## MnCu2Ga (No. 123)
WC results
remark: not the ground state
electronic DOS in a window of about ±0.2 eV centered on the Fermi energy: 0.717 states/eV per atom
average electron speed at the Fermi level: 3.657 10⁵ m/s
DOS spin polarization near EF: -40.37 %
maximum local spin moment: 2.990 Bohr magnetons

## InSeO3F (No. 2)
hybrid DFT (HSE06) results
theoretical E_gap: 4.7 eV

## Mo4Mn5CrCo2 (No. 12)
DFT (r2SCAN) results
B0: 298 GPa

## Ga4PAsSb2 (No. 8)
DFT-PBEsol results
mean atomic volume: 25 Å³ per atom

## Sr2Fe2O5 (No. 57), -0.8% uniaxial strain along [010]
r2SCAN+rVV10 results
magnetic moment: 1.0 μ_B/atom

## CrIrTe (No. 63), at 2 GPa
rVV10 results
reflectance at 589 nm: 58.50 %
RI at 589 nm: 4.777
extinction coefficient k at 589 nm: 3.559
RI at 193 nm: 1.451
extinction coefficient k at 193 nm: 2.022

## Zr2FeIn3 (P63/mmc), on the lattice of Zr2FeAl3
LDA+SOC results
remark: doubtful
maximum local spin moment: 0.080 Bohr magnetons

## Ce2PdIn8 (No. 123), +1.5% uniaxial strain along [100]
DFT-PBEsol results
mean atomic volume: 24 Å³ per atom

## Cu3AsS4 (No. 215), +1% uniaxial strain along [001]
hybrid DFT (HSE06) results
theoretical E_gap: 0.0 eV
experimental value: unstrained Cu3AsS4 (Pmn21): band gap = 1.24 eV

## Co3Pd2Fe3 (No. 156)
hybrid DFT (HSE06) results
electronic DOS in a window of about ±0.2 eV centered on the Fermi energy: 0.343 states/eV per atom
DOS spin polarization near EF: -36.71 %
maximum local spin moment: 3.316 Bohr magnetons

## Pd3Fe7 (C2/m)
PET-OMat-S (machine-learned potential) results
mean atomic volume: 13 Å³ per atom

## CoPtIr2Ge2Si6 (Pm), -1% biaxial strain in the (001) plane
r2SCAN+SOC results
electronic DOS in a window of about ±0.4 eV centered on the Fermi energy: 0.269 states/eV per atom
elastic strain energy: 1.451 meV per atom
avg. in-plane stress (+ = tension): -1.411 GPa

## CuPtNi2Al2 (No. 38), +1.6% uniaxial strain along [001], other dimensions held
hybrid DFT (HSE06) results
theoretical E_gap: 0.0 eV

## IrSbTe (No. 31)
DFT-PBEsol results
reflectance at 589 nm: 49.92 %
RI at 589 nm: 5.079
extinction coefficient k at 589 nm: 1.902
RI at 193 nm: 1.520
extinction coefficient k at 193 nm: 2.471

## SrMnP (No. 129), at 3 GPa
DFT-PBEsol results
mean atomic volume: 20 Å³ per atom

## Hg2Cd3S4Te (No. 160), +2.25% biaxial strain in the (10-10) plane
SevenNet-0 (machine-learned potential) results
elastic strain energy: 5.069 meV per atom
avg. in-plane stress (+ = tension): 1.263 GPa